formula & symmetry & system & theory & remark & result & measured \\
\hline
PtN$_{2}$O$_{2}$ & R$\bar{3}$m & - & MACE-MPA-0+D3(BJ) (machine-learned potential) & - & bulk elastic modulus 52 GPa & - \\
lead scandium oxide (Pb$_{3}$Sc$_{4}$O$_{9}$) & R$\bar{3}$ & - & r2SCAN+rVV10 & - & hole effective mass (harmonic mean over directions) 1.351 m_0 & - \\
Hf$_{3}$Co$_{4}$Zn intermetallic & R$\bar{3}$m & - & DFT-r2SCAN & - & N(E) within ~0.2 eV of E$_{F}$ 0.354 states/eV per atom; spin polarisation near the Fermi level 51.42 %; largest local magnetic moment (spin contribution) 1.103 Bohr magnetons & - \\
Ca$_{3}$SeC$_{3}$ & P$\bar{6}$m2 & +2% biaxial strain in the (0001) plane, other dimensions held & DD-RSH-CAM & - & calculated smallest direct gap 2.893 eV & - \\
Mg6SeTe5 & R3 & - & DFT-PBEsol & - & formation energy from the elements -0.89 eV atom⁻¹ & - \\
TiPdPt intermetallic & P6$_{3}$/mmc & - & r2SCAN+rVV10 & doubtful: it includes the strain energy of another functional's geometry & formation energy from the elements -0.82 eV atom⁻¹ & - \\
A15 IrTi$_{3}$ & - & - & r2SCAN+D3(BJ)-ATM & - & volume per atom 15.4 Å³/atom & volume = 15.64 Å³/atom (diffraction) \\
ordered GeS$_{0.5}$SeTe$_{0.5}$ & P3m1 & - & SCAN+rVV10 & - & formation energy from the elements -0.08 eV atom⁻¹ & - \\
LiNO2 & Imm2 & - & DFT-r2SCAN & - & theoretical density 2.211 g/cm³; average nearest-neighbor distance 1.496 Å; unit cell dimension a 3.132 Å; cell parameter along the b axis 5.053 Å; length of lattice vector c 5.024 Å; mean Li-site bond distance (CN = 7) 2.240 Å & - \\
lead platinum sulfide (Pb$_{2}$PtS$_{6}$) & C2/m & - & rev-vdW-DF2 & - & lowest Γ-point phonon frequency excluding acoustic modes (imaginary reported as negative) 48.54 cm-1 & - \\
indium gallium arsenide (In$_{3}$Ga$_{4}$As$_{7}$) & R3m & - & DFT-PBEsol & - & volume per atom 25.0 Å³/atom & - \\
silver gold aluminum selenide (AgAuAl$_{2}$Se$_{4}$) & I$\bar{4}$ & - & DFT (LDA) & doubtful: it includes the strain energy of another functional's geometry & formation energy from the elements -0.49 eV atom⁻¹ & - \\
MnMgC$_{2}$O$_{6}$ & R$\bar{3}$ & -1.5% biaxial strain in the (10-10) plane & M08-SO & - & calculated band gap 9.16 eV & - \\
calcium magnesium cadmium antimonide (CaMgCdSb$_{2}$) & Cm & - & PET-OMAD-S (machine-learned potential) & - & Hill shear modulus 23.86 GPa; Hill Young's modulus E$_{H}$ 60.24 GPa; highest phonon frequency at q = 0 for the cell used in the calculation 244.5 cm-1; enthalpy of mixing ΔH$_{mix}$ from the P$\bar{3}$m1 end members CaMg$_{2}$Sb$_{2}$ and CaCd$_{2}$Sb$_{2}$ -10.11 meV per atom; ν$_{VRH}$ 0.263; longitudinal acoustic velocity (polycrystalline average) 3.832 km s⁻¹ & - \\
rubidium gallium fluoride (Rb$_{2}$GaF$_{5}$) & P4/mmm & on the lattice of K2GaF5 & AK13 & - & calculated band gap 8.33 eV & - \\
Au$_{2}$Pt$_{4}$MnMgN$_{2}$ & I4/mmm & on the lattice of MgMnNi4Au2N2 & DFT-PBEsol & - & net magnetization 0.33 μ_B/atom & - \\
A15 PtTi$_{3}$ & - & +3% shear strain between [001] and [110] & DFT (LDA) & - & N(E) within ~0.2 eV of E$_{F}$ 1.264 states/eV per atom & - \\
CuFeSb & P4/nmm & - & PET-OMat-S (machine-learned potential) & - & lowest Γ-point phonon frequency excluding acoustic modes (imaginary reported as negative) 84.18 cm-1 & - \\
InSc2N3 & I-4m2 & on the lattice of InGa2N3 & DFT-HSE06 & - & calculated smallest direct gap 3.509 eV & - \\
Ge$_{2}$SnS$_{2}$Te & P3m1 & - & PET-MAD-S 1.6 (machine-learned potential) & - & Hill shear modulus 18.94 GPa; Hill Young's modulus E$_{H}$ 46.42 GPa; c$_{11}$ 76.30 GPa; c$_{12}$ 23.12 GPa; c$_{13}$ 21.85 GPa; c$_{33}$ 22.10 GPa & - \\
MnNi$_{5}$ intermetallic & P2/m & - & PBEsol+SOC & - & net magnetization 1.00 μ_B/atom & - \\
ordered Mg$_{0.5}$Cd$_{0.5}$O & R$\bar{3}$m & - & PBEsol on HSE06 bands+SOC & - & directionally averaged electron mobility at 300 K 295.4 cm² V⁻¹ s⁻¹; electron mobility perpendicular to the c axis at 300 K 274.6 cm² V⁻¹ s⁻¹; c-axis component of the electron mobility tensor at 300 K 337.1 cm² V⁻¹ s⁻¹ & - \\
NbTi2Mo5 & I4/mmm & - & PET-OMAD-S (machine-learned potential) & - & formation energy from the elements -0.10 eV atom⁻¹ & - \\
magnesium aluminum silicide (MgAl$_{2}$Si$_{2}$) & P$\bar{3}$m1 & - & DFT-PBEsol & - & 300 K lattice-scattering resistivity in the basal plane 45.62 μΩ-cm; c-axis ρ$_{e}$-ph at 300 K 46.66 μΩ-cm; λ$_{e}$-ph 0.394; electron mean free path at 300 K 8.293 nm & - \\
TaNb3Mo4 & Pmmm & +0.8% uniaxial strain along [010] & DFT-PBEsol & - & N(E) within ~0.2 eV of E$_{F}$ 0.599 states/eV per atom; total energy per atom referenced to zero strain 0.887 meV per atom; applied uniaxial stress (σ > 0 for tension) 1.889 GPa & - \\
AgAlO2 & P63/mmc & - & B3PW91 & - & calculated smallest direct gap 4.461 eV & - \\
Li7O2Cl3 & I4/mmm & on the lattice of Li7O2Br3 & DFT-r2SCAN & - & lowest Γ-point phonon frequency excluding acoustic modes (imaginary reported as negative) 58.63 cm-1; average ε$_{∞}$ 2.795; orientationally averaged refractive index in the long-wavelength limit 1.672; optical birefringence (extraordinary minus ordinary) -0.005 & - \\
ordered AuAlS$_{0.5}$Se$_{1.5}$ & C2 & - & DFT (LDA) & doubtful: it includes the strain energy of another functional's geometry & formation energy from the elements -0.48 eV atom⁻¹ & - \\
ordered CaSe$_{0.8}$Te$_{0.2}$ & I4/m & - & DFT-r2SCAN & - & unit cell dimension a 9.525 Å; length of lattice vector c 6.043 Å; theoretical density 3.901 g/cm³; average nearest-neighbor distance 2.943 Å; mean nearest-neighbour (NN) distance of calcium for a coordination number of 6 3.016 Å & - \\
CGe$_{7}$ & P3m1 & - & PET-MAD-S 1.6 (machine-learned potential) & without LO-TO splitting & highest-frequency Γ mode without LO–TO splitting 634 cm-1 & - \\
zirconium vanadium nickel silicide (ZrVNiSi$_{3}$) & Amm2 & - & DFT-r2SCAN & without LO-TO splitting & highest-frequency Γ mode without LO–TO splitting 407 cm-1 & - \\
strontium hafnium vanadium oxide (SrHfV$_{2}$O$_{8}$) & C2/m & -0.75% uniaxial strain along [001] & DFT-PBEsol & - & lowest Γ-point phonon frequency excluding acoustic modes (imaginary reported as negative) 41.45 cm-1; average ε$_{∞}$ 3.887; orientationally averaged refractive index in the long-wavelength limit 1.972 & - \\